DFT results

We ran r2SCAN meta-GGA on cubic perovskite CsHgF3 [Pm-3m] and found that its calculated least direct gap is 3.44 eV and its calculated band gap with spin-orbit coupling is 1.11 eV.
When tetragonal SrHfO3 [I4/mcm] is calculated with r2SCAN meta-GGA, the calculated least direct gap is 4.73 eV and the calculated band gap with spin-orbit coupling is 4.58 eV. In experiments on SrHfO3 (Pnma), the band gap is 6.1 eV (film, spectroscopic ellipsometry). In experiments on SrHfO3 (cubic perovskite, Pm-3m), the band gap is 6.1 eV.
When Ca₂NiRuO₆ [C2/m, monoclinic] is calculated with r2SCAN meta-GGA, the calculated least direct gap is 0.27 eV.
We ran r2SCAN+rVV10 on BeGaI3 [Ama2] and found that its calculated least direct gap is 3.16 eV and its calculated band gap with spin-orbit coupling is 2.88 eV.
When Al4CO4 [Cmc21] is calculated with r2SCAN meta-GGA, the calculated least direct gap is 4.48 eV.
When C₁₄H₁₀MnN₆Ni [C2/m, monoclinic] is calculated with r2SCAN+rVV10, the calculated least direct gap is 1.87 eV.
We ran r2SCAN meta-GGA on copper monofluorophosphate (CuPO₃F) [P1̄, triclinic] and found that its calculated least direct gap is 1.45 eV.
We ran r2SCAN+rVV10 on silicon disulfide (SiS₂) [P2₁/c, monoclinic] and found that its calculated least direct gap is 3.57 eV.
We ran r2SCAN meta-GGA on silicon oxide phosphate (Si₅O(PO₄)₆) [R3̄, rhombohedral] and found that its calculated least direct gap is 6.69 eV.
When Ge4TeSe3 [R3m] is calculated with r2SCAN+rVV10, the calculated least direct gap is 0.22 eV and the calculated band gap with spin-orbit coupling is 0.11 eV.
We ran r2SCAN+rVV10 on monoclinic arsenic tritelluride and found that its calculated least direct gap is 0.64 eV and its calculated band gap with spin-orbit coupling is 0.39 eV. When As2Te3 (C2/m) is measured, the band gap is 1.0 eV (298 K).
When cubic zinc telluride is calculated with r2SCAN+rVV10, the calculated least direct gap is 1.84 eV and the calculated band gap with spin-orbit coupling is 1.56 eV. In the lab, it shows a band gap of 2.26 eV (bulk) and a band gap of 2.26 eV (cubic, 300 K).
We ran r2SCAN meta-GGA on Sr₂CuInO₃S [P4/nmm, tetragonal] and found that its calculated least direct gap is 1.20 eV. In the lab, it shows a band gap of 2.29 eV (powder, diffuse reflectance).
When SrBi₂S₄ [R3̄m, rhombohedral] is calculated with r2SCAN+rVV10, the calculated least direct gap is 1.39 eV and the calculated band gap with spin-orbit coupling is 0.77 eV.
When Ca₃Ge₂As₄ [P2₁/c, monoclinic] is calculated with r2SCAN meta-GGA, the calculated least direct gap is 1.01 eV.
We ran r2SCAN+rVV10 on ErTeI [Pmmn] (remark: 4f levels left out) and found that its calculated least direct gap is 1.63 eV, its calculated band gap with spin-orbit coupling is 1.39 eV and its calculated least direct gap with spin-orbit coupling is 1.39 eV.
We ran r2SCAN meta-GGA on Co₃InSnS₂ [R3̄m, rhombohedral] and found that its calculated least direct gap is 0.61 eV and its calculated band gap with spin-orbit coupling is 0.25 eV.
When Hg(NO3)I [Pnma] is calculated with r2SCAN+rVV10, the calculated least direct gap is 2.75 eV and the calculated band gap with spin-orbit coupling is 2.69 eV.
We ran r2SCAN meta-GGA on Bi₇Nb₃O₁₈ [P1, triclinic] and found that its calculated least direct gap is 2.53 eV and its calculated band gap with spin-orbit coupling is 2.50 eV.
When In₄Sn₃O₁₂ [P1, triclinic] is calculated with r2SCAN meta-GGA, the calculated least direct gap is 1.82 eV and the calculated band gap with spin-orbit coupling is 1.80 eV. As measured, In4Sn3O12 (R-3) has an optical gap of 3.5 eV (rough estimate from transmission spectrum, degenerate n-type sputtered film, optical transmission). As measured, In4Sn3O12 (alloy, R-3) has an optical gap of 3.8 eV (film, UV absorption edge).
We ran r2SCAN+rVV10 on BiF5 [I4/m] and found that its calculated least direct gap is 3.03 eV and its calculated band gap with spin-orbit coupling is 2.78 eV.
When titanite-type MnSi₂O₅ is calculated with r2SCAN+U, the calculated least direct gap is 4.41 eV.
We ran r2SCAN meta-GGA on beta-Y2Si2O7 [C2/m] and found that its calculated least direct gap is 5.45 eV.
When AuGaI₂Br₂ [P1, triclinic] is calculated with r2SCAN+rVV10, the calculated least direct gap is 2.71 eV and the calculated band gap with spin-orbit coupling is 2.55 eV.